Computed values

With r2SCAN, we obtain for GaNb (space group Cmcm) ((010) plane strained biaxially by -1%) an a-axis length of 3.507 Å, a length of lattice vector b of 9.996 Å, a lattice constant c of 3.710 Å, a density of 8.305 g/cm3, a nearest-neighbor distance averaged over all atoms of 2.534 Å and a shortest bond length from Nb to its first coordination sphere of 2.641 Å. With TPSS, we obtain for YPd (space group Cmcm) (+2.4% uniaxial strain along [010]) an electronic density of states near the Fermi level (within about 0.2 eV) of 0.715 states/eV per atom and a mean magnitude of the group velocity on the Fermi surface of 4.598 10⁵ m/s. With PET-OMat-S (machine-learned potential), we obtain for Sn8AuAg (space group C222) ((100) plane strained biaxially by +1%) a minimum optical phonon frequency ω_min at the Γ point (imaginary modes negative) of 24.89 cm⁻¹. Calculations on Pt2Mn (space group Immm) with HSE06 (remark: not the ground state; without LO-TO splitting) yield a highest Γ-point phonon frequency of 207 cm⁻¹. Calculations on Li2GeS3 (space group Cc) with PBEsol (remark: doubtful) yield an electron effective mass of 1.15 m0. With r2SCAN, we obtain for Pt2TaMgSr (space group I-4m2) a room-temperature resistivity of 163 μΩ cm. With RS-DDH, we obtain for Be3MgSeTe3 (space group R3m) (-0.8% uniaxial strain along [0001]) a calculated direct band gap of 2.649 eV. Calculations on V4In2CO (space group P-3m1) with HISS yield a mean atomic volume of 13 Å3/atom. With rev-vdW-DF2, we obtain for SnO (space group Pmn21) (+2.4% shear strain between [100] and [001]) (remark: doubtful: it relaxed to a cell whose proportions differ from the given one's by over 8%) an elastic strain energy of 0.666 meV/atom and a shear stress component of 0.459 GPa. Calculations on Cd2KCsCl4Br2 (space group I4/mmm) with PET-OMat-S (machine-learned potential) yield a bulk modulus K of 27 GPa. With HSE06, we obtain for TlCu2BSe4 (space group I-4) an electron effective mass of 0.11 m0. Calculations on Mg5ZnTe6 (space group P-31m) with SG4 (remark: without LO-TO splitting) yield a highest Γ-point phonon frequency of 295 cm⁻¹. Calculations on TiHfO4 (space group Pmc21) with HSE06 yield a calculated direct band gap of 4.623 eV. With WC, we obtain for chalcopyrite CuBS2 a calculated bandgap of 1.8 eV. In the lab, it shows an optical gap of 3.61 eV (at an unstated temperature, by diffuse reflectance, on a powder). With PET-OMat-S (machine-learned potential), we obtain for Cu4Ni2PtRh (space group Fmm2) a formation enthalpy of 0.0 eV per atom. With N12, we obtain for RaB2H6 (space group R3m) a calculated bandgap of 3.9 eV.